First-principles data

| Crystal | Symmetry | Case | Method | Remark | Result | experiment |
|---|---|---|---|---|---|---|
| cubic perovskite KPbBr₃ | - | - | DFT (r2SCAN) | - | harmonic average of the effective mass of holes over crystal directions 0.172 m_0 | - |
| LaSiGeTaO8 | I-4m2 | - | DFT (PBEsol) | doubtful | CBM effective mass 2.00 m_0 | - |
| TiPtS₂Se₂ | P3m1, no. 156 | - | PET-OMat-S (machine-learned potential) | doubtful: it includes the strain energy of another functional's geometry | ΔEf -0.78 eV per atom | - |
| AgPb | Pm3̄m, no. 221 | - | EAM (force field) | without LO-TO splitting | top zone-centre optical mode 105 cm⁻¹ | - |
| CoAgCu2 | P4/mmm | at 2.5 GPa | DFT (LDA) | - | net magnetization 0.37 Bohr magnetons per atom | - |
| YAlO3 | R32 | - | hybrid DFT (HSE06) | - | theoretical band gap 5.79 eV | - |
| Cs₂AgBiBr₆ | P4/mmm, no. 123 | P4/mmm-type order, 67% pairs of dissimilar atoms | MACE-MPA-0 (machine-learned potential) | - | cell volume per atom 38.9 Å³ per atom | - |
| CdI₂ | - | isolated sheet, biaxial in-plane strain ε = +4% | DFT (r2SCAN) | - | theoretical direct band gap 3.125 eV | - |
| LiAlF₄ | P4̄3m, no. 215 | - | PET-MAD-S 1.6 (machine-learned potential) | - | bulk modulus K 48 GPa | - |
| Si₂GeO₆ | C2, no. 5 | (001) in-plane biaxial strain of +1.5% | revPBE+D3(BJ) | - | CBM effective mass 0.57 m_0 | - |
| Ga₃Al₃As₅P | P3m1, no. 156 | - | PET-OMat-S (machine-learned potential) | - | lowest zone-centre optic mode frequency (negative when imaginary) 41.67 cm⁻¹ | - |
| Ag2CoCrF7 | Imma | - | PBE+U | - | a 7.542 angstrom; b-axis length 10.50 angstrom; c 7.771 angstrom | a = 7.349, b = 10.376, c = 7.683 Å (powder, on the paper's own axes) |
| dolomite-type BaB₂TiO₆ | - | +3% strain applied along the [0001] axis | r2SCAN0 | - | theoretical direct band gap 5.511 eV | - |
| Ca₄CSeI₂ | C2/m, no. 12 | - | revPBE | - | CBM effective mass 0.50 m_0 | - |
| AuNiSn₂ | P6̄m2, no. 187 | (0001) in-plane biaxial strain of -3.6% | SCAN | - | cell volume per atom 18.5 Å³ per atom | - |
| Sc₂O₃ | R3̄c, no. 167 | ε = +2% along [0001], all other strain components zero | DFT (PBEsol) | - | theoretical direct band gap 4.205 eV | unstrained Sc2O3 (Ia-3): band gap 5.7 eV |
| In₁₀GaPb | C2, no. 5 | - | DFT (r2SCAN) | - | density of states within about 0.4 eV of the Fermi energy 0.448 states/eV per atom | - |
| HfTaSi₂ | P4/mmm, no. 123 | - | DFT (PBEsol) | - | ΔEf -0.33 eV per atom | - |
| SnSi3C4 | P3m1 | +3% biaxial strain in the (0001) plane | LAK | - | E_strain 30.40 meV per atom; average in-plane stress (tensile positive) 13.00 GPa | - |
| InGa₃Se₄ | P3m1, no. 156 | (0001) in-plane biaxial strain of -1.5% | PBE+D3(BJ) | - | lowest zone-centre optic mode frequency (negative when imaginary) 20.53 cm⁻¹ | - |
| NaKH₂O₂ | Pm, no. 6 | - | SevenNet-l3i5 (machine-learned potential) | - | ΔEf -1.29 eV per atom | - |
| ZrRuN2 | P-6m2 | on the lattice of ZrTiN2 | DFT (PBE) | doubtful | mean Fermi velocity ⟨vF⟩ 2.496 10⁵ m/s | - |
| Ta₂VCN₂ | P3m1, no. 156 | lattice parameters set to Ta₂NbCN₂ values | DFT (PBE) | - | theoretical band gap 0.00 eV | - |
| Al₃B₅N₈ | P3m1, no. 156 | - | PBE+D3(BJ) | - | cell volume per atom 10.0 Å³ per atom | - |
| Ta₃NbO₁₀ | Pmm2, no. 25 | +1.5% strain applied along the [001] axis | DFT (PBE) | - | harmonic average of the effective mass of holes over crystal directions 1.929 m_0; E_strain 2.337 meV per atom; tension-positive uniaxial stress 3.969 GPa | - |
| HfGeCSi | P3m1, no. 156 | - | DFT (PBEsol) | - | ΔEf -0.10 eV per atom | - |
| NiPtAu2 | P-6m2 | - | DFT (LDA) | - | theoretical band gap 0.00 eV | - |
| Ca₂ZrTiO₆ | P4/mmm, no. 123 | - | hybrid DFT (HSE06) | - | theoretical band gap 3.09 eV | - |
| h-BN | P6₃/mmc, no. 194 | +2% biaxial strain parallel to (0001), zero out-of-plane strain | DFT (LDA) | - | E_strain 23.37 meV per atom; average in-plane stress (tensile positive) 20.65 GPa | - |
| Li₂TaNbS₆ | R3, no. 146 | - | SevenNet-0 (machine-learned potential) | - | ΔEf -0.99 eV per atom | - |
| HfSi₅N₈ | Pm, no. 6 | (001) in-plane biaxial strain of +3.6% | GFN1-xTB (tight binding) | - | cell volume per atom 12.5 Å³ per atom | - |
| PbZnTe₂ | - | isolated sheet, biaxial in-plane strain ε = +0.5% | PBE0@PBE | - | E_vac − E_CBM 3.89 eV | - |